First-principles data

1. PtPdCo2Si4 (space group Pm): PET-OMat-S (machine-learned potential) Voigt–Reuss–Hill shear modulus 73.60 GPa, Young's modulus E in the Hill approximation 193.7 GPa
2. ordered Ga0.5Al0.5P0.25As0.75 (space group Cm), under uniaxial strain of +2% in the [100] direction: GW (G0W0@PBE) calculated bandgap 1.75 eV
3. V3FeCo2C (space group Fd-3m): DFT (PBE) largest local spin magnetic moment μ_spin 1.530 Bohr magnetons
4. Sn3S4Se2, two-dimensional structure, under an in-plane biaxial strain of +1%: PET-OMat-S (machine-learned potential) E(ε) − E(0) 1.957 meV atom⁻¹, mean normal membrane stress (tension positive) 0.753 N/m
5. Ba2CoMoO6 (space group Fm-3m), P = 5 GPa: HSE03 net magnetic moment μ 0.30 μ_B/atom
6. wurtzite BeS: PET-OMAD-S+D3(BJ) (machine-learned potential) enthalpy of formation -1.18 eV atom⁻¹; vs measured: BeS (F-43m): formation enthalpy = -233 kJ/mol, or -1.21 eV/atom (298 K, thermochemical tables)
7. PbSi3C2Ge2 (space group Cm), (001) biaxial strain, ε = -0.5%: DFT (PBEsol) DOS near E_F (about ±0.2 eV) 0.234 states/eV per atom, E(ε) − E(0) 0.543 meV atom⁻¹, average in-plane stress (tensile positive) -0.892 GPa
8. ordered Si0.5Sn0.5 (space group Fm-3m): DFT-LDA enthalpy of formation 0.35 eV atom⁻¹
9. B4Al2P5As (space group Pmm2): DFT (PBEsol) bulk modulus B 126 GPa
10. K2AgSbI6 (space group Fm-3m), at 2 GPa: MACE-MPA-0 (machine-learned potential) volume 39.9 A^3/atom
11. MgPbO2 (space group P4/nmm): DFT (PBEsol) (remark: without LO-TO splitting) ω_max(Γ) 644 cm-1
12. Y3In2Al2GaN8 (space group Cm), under uniaxial strain of +2.4% in the [100] direction: r2SCAN meta-GGA volume 12.5 A^3/atom